Computed values

MACE-MPA-0 (machine-learned potential) run on RbVBr₃ (P6₃/mmc), uniaxial strain ∥ [11̄00]: +0.75% finished: energy relative to the unstrained cell = 0.133 meV/atom, uniaxial stress, positive in tension = 0.171 GPa
r²SCAN run on V₁₁Co (Immm), +2.4% [001] uniaxial strain, lateral dimensions fixed finished: density of states within about 0.4 eV of the Fermi level = 1.280 states/eV per atom, energy relative to the unstrained cell = 5.933 meV/atom, uniaxial stress, positive in tension = 5.682 GPa
HISS run on ordered NbReS₃.₅Te₀.₅ (Pm) finished: calculated band gap = 1.14 eV
AM05 run on Ag₈Pb (I4/mmm) finished: calculated band gap = 0.00 eV
rev-vdW-DF2 run on Hg₃Bi₂S₂Cl₈ (C2/m) finished: volume = 26.8 Å³ per atom [experiment: volume 26.40 Å³/atom (293 K, diffraction)]
HSE06+D3 run on C₆H₁₈Cl₄P₂Si (P2₁/c), 2 GPa finished: volume = 9.9 Å³ per atom [experiment: C6H18Cl4P2Si (P21/c) at ambient pressure: volume 11.17 Å³/atom (120 K, diffraction)]
HSE06 run on PtPdAgIn (Pmmm) finished: calculated band gap = 0.00 eV
rev-vdW-DF2 run on Se₂S (P2₁), -3.6% isotropic strain within the (001) plane (remark: doubtful: it relaxed to a cell whose proportions differ from the given one's by over 8%) finished: calculated band gap = 1.06 eV
SCAN+rVV10 run on Be₂Mg₃Se₂Te₃ (R3m), -1% isotropic strain within the (0001) plane finished: mean electron mass = 0.24 electron masses
SevenNet-0 (machine-learned potential) run on Al₂B₆N₅P₃ (P3m1), uniaxial strain ∥ [11̄00]: +2% finished: energy relative to the unstrained cell = -12.70 meV/atom, uniaxial stress, positive in tension = -5.110 GPa
MACE-MPA-0 (machine-learned potential) run on Al4Ni3Ag (P-4m2) (remark: without LO-TO splitting) finished: top optical phonon = 392 cm⁻¹
MS2 run on NbOBrI₂ (C2/m) finished: calculated band gap = 0.87 eV
PET-OMat-S (machine-learned potential) run on Nb6FeRh (Pm-3) finished: lowest optical phonon at the zone centre (negative if imaginary) = 121.3 cm⁻¹
r²SCAN+D3(BJ) run on C₈H₄N₂Se₂ (P2₁/c) finished: calculated smallest direct gap = 2.949 eV
HSE06 run on AgCu₂In₅ (Cm), -2.4% isotropic strain within the (001) plane finished: mean in-plane stress, positive in tension = -1.930 GPa
r²SCAN run on Pt₂Ni₃B₂ (C2/m), 3 GPa finished: density of states within about 0.2 eV of the Fermi level = 0.448 states/eV per atom
HSE06 run on ordered KO₄I₀.₅Br₀.₅ (I4̄m2) finished: volume = 18.6 Å³ per atom
r²SCAN run on NbAu₂ (P6/mmm), -4.5% isotropic strain within the (112̄0) plane finished: strain normal to the (11-20) plane = 3.573 %
TPSS run on Ca3Y (Cmmm), at 4 GPa finished: density of states within about 0.2 eV of the Fermi level = 1.668 states/eV per atom, mean Fermi velocity = 1.631 10⁵ m/s
HSE06 run on orthorhombic Ag₃Sn, -2% isotropic strain within the (100) plane finished: volume = 18.7 Å³ per atom [experiment: unstrained Ag3Sn (Pmmn): volume 18.49 Å³/atom (diffraction)]
LDA run on InSbSTe2 (Cm) finished: density of states within about 0.2 eV of the Fermi level = 0.475 states/eV per atom
HSE06 run on SnS (P6̄m2) finished: calculated band gap = 0.00 eV [experiment: SnS (orthorhombic, Pnma): band gap 1.11 eV (single crystal, 77 K, indirect, optical absorption)]
MACE-MPA-0 (machine-learned potential) run on Sc3Se2S (Immm) finished: bulk modulus = 77 GPa
PBEsol run on FeCo₂Ni (I4̄m2) finished: energy of formation = -0.02 eV per atom